{"compound": "W(110) with Cu in a quarter of its top layer", "method": "RPBE", "remark": "the added element's arrangement is assumed", "workfunction [eV]": 4.5}
{"compound": "dinickel silicide(1 0 2) slab", "space_group": "Pnma", "system": "outer planes as cut: Si/Si/Si/Si at depths of 0.0/0.1/0.2/0.3 Å, axes: 5.0 × 3.7 × 7.0 Å", "method": "r2SCAN+rVV10//rev-vdW-DF2", "remark": "not checked against measurements", "workfunction [eV]": 4.9, "experimental value": "Ni2Si (Pnma): work function = 4.94 eV"}
{"compound": "copper dialuminide(1 1 2) slab", "space_group": "I4/mcm", "system": "outer planes as cut: Al2Cu2/Al/Al/Al2Cu2 at depths of 0.0/0.7/1.4/2.1 Å, axes: 6.0 × 6.0 × 4.9 Å", "method": "optB88-vdW//rev-vdW-DF2", "remark": "not checked against measurements", "workfunction [eV]": 4.7}
{"compound": "NbSi2", "space_group": "P6422", "system": "(11-20) surface, outer planes as cut: Si2/Nb2Si2/NbSi2/Si2 at depths of 0.0/0.1/1.3/2.4 Å", "method": "RPBE//rev-vdW-DF2", "remark": "not checked against measurements", "workfunction [eV]": 4.0, "experimental value": "NbSi2 (P6222): work function = 4.2 eV"}
{"compound": "molybdenum phosphide(0001) slab", "space_group": "P-6m2", "system": "WC prototype, asymmetric 15.9 Å slab optimized with 1×1 periodicity, cut across a 1.59 Å interplanar gap, one side ending in P and the other in Mo", "method": "r2SCAN", "workfunction (on the side cut with P outermost) [eV]": 5.7, "workfunction (on the side cut with Mo outermost) [eV]": 4.1}
{"compound": "Cu(111) surface alloy with 25 at.% Si in the outermost layer", "method": "r2SCAN+rVV10", "remark": "the added element's arrangement is assumed", "workfunction [eV]": 4.9}
{"compound": "molybdenum disilicide(3 2 0) slab", "system": "C11b structure, unreconstructed, vicinal to (110)", "method": "RPBE on rescaled PBEsol geometries", "remark": "not checked against measurements", "workfunction [eV]": 4.3}
{"compound": "Ru", "space_group": "P63/mmc", "system": "triangular 6-atom Ru island on the (0001) surface, unreconstructed, one layer high on the crystal's own sites, 6×6 cell, bounded by A steps (square microfacets)", "method": "PBEsol", "workfunction [eV]": 4.8}
{"compound": "tantalum disilicide(10-10) slab", "space_group": "P6₄22", "system": "outer planes as cut: Si2/Ta/Si2/Si at depths of 0.0/0.7/1.3/2.0 Å", "method": "optB88-vdW//rev-vdW-DF2", "remark": "not checked against measurements", "workfunction [eV]": 4.8, "experimental value": "TaSi2 (P6422): work function = 4.75 eV"}
{"compound": "hafnium monosilicide(2 0 1) slab", "space_group": "Pnma", "system": "outer planes as cut: Si/Si/HfSi/Hf at depths of 0.0/0.3/0.9/1.5 Å, axes: 6.9 × 3.8 × 5.2 Å", "method": "RPBE//rev-vdW-DF2", "remark": "not checked against measurements", "workfunction [eV]": 4.5}
{"compound": "PtSi", "space_group": "Pnma", "system": "(100) surface, outer planes as cut: Pt/Pt/Si/Si at depths of 0.0/0.1/1.0/1.9 Å, axes: 5.7 × 3.6 × 6.0 Å", "method": "r2SCAN+rVV10//rev-vdW-DF2", "remark": "not checked against measurements", "workfunction [eV]": 5.3, "experimental value": "PtSi (Pnma): work function = 4.97 eV"}
{"compound": "PdAl intermetallic", "space_group": "P2₁3", "system": "(2 0 1) surface, outer planes as cut: Pd/Pd/Al/Al at depths of 0.0/0.2/0.4/0.7 Å", "method": "r2SCAN+rVV10//rev-vdW-DF2", "remark": "not checked against measurements", "workfunction [eV]": 4.2}
{"compound": "titanium monosilicide(1 0 0) slab", "space_group": "Pnma", "system": "outer planes as cut: Si/Ti/Ti/Si at depths of 0.0/0.9/1.8/2.7 Å, axes: 6.5 × 3.6 × 5.0 Å", "method": "r2SCAN+rVV10//rev-vdW-DF2", "remark": "not checked against measurements", "workfunction [eV]": 4.9}
{"compound": "θ-TaN(0001), with a full layer of NH in the places of the next N", "method": "RPBE", "remark": "an idealized termination", "workfunction [eV]": 2.9}
{"compound": "titanium(01-14) slab", "space_group": "P6₃/mmc", "system": "non-reconstructed, misoriented from the (0001) plane", "method": "PBEsol", "remark": "not checked against measurements", "workfunction [eV]": 3.7, "experimental value": "Ti (hcp, P63/mmc): work function = 4.33 eV"}
{"compound": "titanium trialuminide(1 0 1) slab", "space_group": "I4/mmm", "system": "outer planes as cut: Al/Ti/Al/Al at depths of 0.0/0.9/1.8/2.6 Å, axes: 3.8 × 3.8 × 8.6 Å", "method": "r2SCAN+rVV10//rev-vdW-DF2", "remark": "not checked against measurements", "workfunction [eV]": 4.5}